Computed values

According to SevenNet-0 (machine-learned potential), Sc4O (space group Cmce, #64) (remark: doubtful: it relaxed to a cell whose proportions differ from the given one's by over 8%) has a volume of 18.1 Å³/atom.
According to DFT (PBEsol), In3NAs2 (space group P3m1) (at 4 GPa) has a volume of 22.3 Å³/atom.
According to DFT (PBEsol), CdPb4Te2Se3 (space group Cm, #8) has a volume of 29.5 Å³/atom.
According to GFN1-xTB (tight binding), Co2Si3 (space group P-4c2, #116) (remark: doubtful: it relaxed to a cell whose proportions differ from the given one's by over 8%) has a volume of 13.4 Å³/atom.
According to SCAN+rVV10, SnPt2S3Se3 (space group P3m1) has a volume of 21.4 Å³/atom.
According to DFT (PBEsol), PbMoF6 (space group P312, #149) (uniaxial strain ∥ [0001]: +1.5%) has a volume of 16.8 Å³/atom.
According to DFT (PBEsol), Ti2Ir3CuSi4 (space group P-4m2, #115) has a volume of 14.5 Å³/atom.
According to DFT (PBEsol), Hf3PdCoAuAl3 (space group P-6) has a volume of 16.6 Å³/atom.
According to r2SCAN meta-GGA, K2Au (space group P6/mmm, #191) has a volume of 33.2 Å³/atom.
At the SevenNet-0 (machine-learned potential) level, NiAs-type MgTe shows a volume of 27.0 Å³/atom. Experiment gives MgTe (P63mc) a volume of 33.00 Å³/atom (diffraction).
At the HSE06+D3 level, C7H6Cl4N2O2 (space group Cc, #9) (pressure: 2 GPa) shows a volume of 11.9 Å³/atom. When C7H6Cl4N2O2 (Cc) at ambient pressure is measured, the volume is 13.28 Å³/atom (295 K, diffraction).
At the SevenNet-0 (machine-learned potential) level, In2Al3Ga3P6Sb2 (space group Cm, #8) shows a volume of 24.2 Å³/atom.
At the SG4 level, Mg4Nb4FeRu3Ni4 (space group P-43m, #215) shows a volume of 14.2 Å³/atom.
At the OFR2 level, Sc2SnSb (space group Cmcm, #63) shows a volume of 24.1 Å³/atom.
At the r2SCAN meta-GGA level, orthorhombic Cr2B (uniaxial strain ∥ [100]: +1.5%) shows a volume of 9.3 Å³/atom. As measured, unstrained Cr2B (I4/mcm) has a volume of 9.67 Å³/atom (diffraction).
At the HSE06 hybrid DFT level, NaSrHfNbO6 (space group F-43m, #216) shows a volume of 13.0 Å³/atom.